First-principles data

V5Se4 (I4/m), cell parameters taken from Ta5Se4 by PBEsol+DMFT → maximum long-time d-shell magnetic moment in the paramagnetic phase 0.767 μB, largest instantaneous d-shell magnetic moment 2.107 μB, quasiparticle mass renormalisation 1.770
beta-TaNO (P21/c), pressure: 15 GPa by r2SCAN → V/N 10.2 Å3/atom [experiment: TaNO (P21/c) at ambient pressure: volume = 10.66 Å³/atom (diffraction)]